When Eu2W3O12 (C2/c) is calculated with HSE06+D3 (remark: D3 may have made this false), the εs is 10.9.
When CaTa4O11 (P6_322) (geometry: r2SCAN-rVV10) is calculated with DFT (r2SCAN), the high-frequency relative permittivity is 4.74.
We ran DFT-LDA on xenotime YPO4 (I4_1/amd) and found that its heat of formation is -3.41 eV/atom.
We ran r2SCAN+D3 on Ruddlesden-Popper Sr2TiO4 (I4/mmm) and found that its heat of formation is -3.40 eV/atom. When Sr2TiO4 (I4/mmm) is measured, the formation enthalpy is -2287.4 kJ/mol (298 K).
We ran r2SCAN+rVV10 on CrF3 (R-3c) and found that its Cr spin moment is 2.37 μB. Experiment gives CrF3 (R-3c) an ordered moment of 3 μB (for Cr, 4.2 K).
We ran hybrid DFT (HSE06) on corundum-type Cr2O3 (geometry: r2SCAN-rVV10) (remark: on the structure from r²SCAN+rVV10) and found that its high-frequency relative permittivity is 5.27. In the lab, it shows an electronic permittivity of 6.5 (from n squared).
We ran optB88-vdW on spinel Ag2WO4 and found that its heat of formation is -1.41 eV/atom. In the lab, Ag2WO4 (phase not stated) shows a formation enthalpy of -965.71 kJ/mol, or -1.4298 eV/atom.
When BiMn2O5 (Pbam) is calculated with BLYP, Reuss's bound, as under hydrostatic pressure, the bulk modulus B0 is 112 GPa. When BiMn2O5 (Pbam) is measured, the bulk modulus is 138 GPa (synchrotron powder XRD in diamond anvil cell).
We ran DFT (PBE) on OsGe2 (C2/m) and found that its heat of formation is -0.07 eV/atom.
We ran HSE06 with spin-orbit coupling on AgPd(IO3)3 (P-1) (r2SCAN-optimized structure) and found that its calculated electronic band gap is 3.26 eV.
We ran vdW-DF2 on Co2Si (Pnma) and found that its cell parameter a is 5.075 angstrom, its b-axis length is 3.774 angstrom and its unit cell dimension c is 7.141 angstrom. When it is measured, a = 4.918, b = 3.738, c = 7.109 Å (diffraction, on the paper's own axes).
When LaRu4P12 (Im-3) is calculated with revPBE+D3, the bulk modulus B0 is 186 GPa. Experiment gives it a bulk modulus of 172 GPa (powder, high-pressure synchrotron XRD).
When NaLiHSiB3O8 (P2_1/c) is calculated with optB86b-vdW, the bulk modulus B0 is 58 GPa.
We ran LAK on anatase (TiO2) (remark: without LO-TO splitting) and found that its highest Γ-point phonon frequency is 633 cm^-1. Experiment gives it a highest zone-centre phonon of 639 cm⁻¹ (anatase, powder, Raman).
We ran r2SCAN0 on Fe3Al2Si4 (Cmcm) and found that its cell parameter a is 3.673 angstrom, its b-axis length is 12.330 angstrom and its unit cell dimension c is 10.008 angstrom. Experiment gives Fe3Al2Si4 (Cmcm) a = 3.669, b = 12.385, c = 10.147 Å (293 K, diffraction, on the paper's own axes).
We ran revPBE on cotunnite-type PbBr2 (Pnma) and found that its average volume per atom is 52.0 Å³/atom. In the lab, it shows a volume of 30.34 Å³/atom (diffraction).